DFT results

PBEsol gives rutile VO2 (P42/mnm) (-1.2% uniaxial strain along [001]) a total magnetic moment per atom of 0.32 μB/atom.

PET-OMAD-S (machine-learned potential) gives GaYN2 (No. 156) a B_0 of 131 GPa.

SevenNet-l3i5 (machine-learned potential) gives wurtzite AlSb (under biaxial strain of +0.5% in the (11-20) plane) an elastic strain energy of 0.360 meV/atom and a half-trace of the in-plane stress tensor (compression negative) of 0.372 GPa.

r2SCAN predicts that Hf2Nb2Mo2C5 (No. 8) (under biaxial strain of +1.6% in the (001) plane) has a lattice parameter a of 5.632 angstrom, a b lattice parameter of 9.534 angstrom, a unit-cell parameter c of 5.502 angstrom, a ρ of 9.561 g/cm^3, an average nearest-neighbor distance of 2.125 angstrom and a d_min(Nb–first shell) of 2.105 angstrom.

PBEsol gives TiPdSi4 (No. 166) an E_form of -0.37 eV atom⁻¹.

PBE gives CuAu-ordered In0.5Ga0.5Sb (under biaxial strain of -3% in the (110) plane) a lattice parameter a of 4.538 angstrom, a unit-cell parameter c of 6.251 angstrom, a ρ of 5.531 g/cm^3, an average nearest-neighbor distance of 2.726 angstrom, a d_min(In–first shell) of 2.818 angstrom and a largest In–ligand distance in the first coordination shell of 2.818 angstrom.

r2SCAN predicts that ReO3-type WO3 (under biaxial strain of +1% in the (001) plane) has a lowest ω_opt(Γ) (< 0 if imaginary) of -322.3 cm⁻¹.

TPSS predicts that Be2C (No. 225) (under uniaxial strain of -2.25% in the [111] direction) has a CBM effective mass of 0.29 m0.

PET-OMat-S (machine-learned potential) gives FeTeSe (No. 31) (under biaxial strain of -1% in the (001) plane) an elastic strain energy of 3.013 meV/atom and a half-trace of the in-plane stress tensor (compression negative) of -2.587 GPa.

PET-MAD-S 1.6 (machine-learned potential) gives Li9Ge4 (No. 194) a B_0 of 32 GPa.

PBE gives Fe5Co4Pd (P4/mmm) (+1% biaxial strain in the (001) plane) a total magnetic moment per atom of 2.13 μB/atom.

PBEsol predicts that ordered Ga0.5Al0.5As0.5Sb0.5 (No. 160) (under +2.25% shear between [0001] and [1-100]) has an average nearest-neighbor distance of 2.514 angstrom, a d_min(Sb–first shell) of 2.608 angstrom and a largest Sb–ligand distance in the first coordination shell of 2.644 angstrom.

revPBE predicts that Cd5HgTe6 (C2/m) (at 4 GPa) (remark: doubtful) has a N(E) within ~0.4 eV of E_F of 0.288 states/eV per atom.

PBEsol0 gives NaYAsBr (No. 160) (at a pressure of 8 GPa) a theoretical E_g of 2.78 eV.

LDA predicts that a sheet of In2SeS has a CBM effective mass of 0.20 m0.

r2SCAN predicts that ordered Ga0.5Al0.5Sb0.25P0.25As0.5 (No. 39) has an atomic volume of 23.6 Å3/atom.

r2SCAN predicts that TiMoS3 (No. 11) (remark: doubtful: it includes the strain energy of another functional's geometry) has an E_form of -1.25 eV atom⁻¹.

LDA gives HgMn3Te4 (No. 164) (antiferromagnetic order between adjacent (10-10) planes) a total magnetic moment per atom of 0.00 μB/atom.

PBEsol gives SrCa2F6 (No. 164) (under biaxial strain of -1.2% in the (0001) plane) a total (electronic + ionic) dielectric constant of 7.8.

MACE-MPA-0 (machine-learned potential) gives Cu3Zn2O5 (No. 166) a lowest ω_opt(Γ) (< 0 if imaginary) of -160.0 cm⁻¹.

PBEsol gives Zr3Ge3N8 (No. 146) a ρ of 5.735 g/cm^3, an average nearest-neighbor distance of 1.898 angstrom, a lattice parameter a of 9.413 angstrom, a unit-cell parameter c of 6.834 angstrom and a mean distance d_avg of the 4 nearest atoms from the Zr site of 2.115 angstrom.

r2SCAN predicts that Li2N2S3O3 (No. 5) (under uniaxial strain of +1% in the [100] direction) (remark: doubtful) has a harmonic average of the effective mass of holes over crystal directions of 2.001 m0.

optB88-vdW gives MgHgHF3 (No. 63) a harmonic average of the effective mass of holes over crystal directions of 1.868 m0.

As measured, MnPtSn (F-43m) at ambient pressure has a volume of 20.47 Å³/atom (diffraction). PBE gives half-Heusler MnPtSn (F-43m) (at 12 GPa) an atomic volume of 18.2 Å3/atom.

PBE+U predicts that AgFeAlF6 (P42nm) has a maximum local spin moment of 3.800 μB.

GW (G0W0@PBEsol) gives cubic perovskite PbTiO3 (starting symmetry: Pmmm) a theoretical E_g of 3.09 eV.

LDA gives Lu2In3Sn3 (No. 25) a N(E) within ~0.2 eV of E_F of 0.515 states/eV per atom.

r2SCAN gives ordered Sc0.25Ga0.5Al0.25N (No. 111) a harmonic average of the effective mass of holes over crystal directions of 1.610 m0, a G_VRH of 81.07 GPa, an E_VRH of 211.9 GPa, an elastic stiffness c11 of 250.5 GPa and an elastic stiffness c12 of 152.7 GPa.

r2SCAN predicts that ordered CoPtSi0.5Ge0.5 (No. 187) (remark: doubtful) has an atomic volume of 13.5 Å3/atom.

r2SCAN gives a sheet of Bi3SbS3Te3 (+2% biaxial strain in its plane) (remark: doubtful) an ionization potential of 5.98 eV.

SCAN predicts that PtPdSe4 (No. 14) (under uniaxial strain of +2% in the [001] direction) (remark: doubtful: the gap is so narrow that the bands may be crossed or inverted) has a theoretical smallest direct gap of 0.380 eV.

PBE gives LiCrF4 (No. 141) an E_form of -2.57 eV atom⁻¹.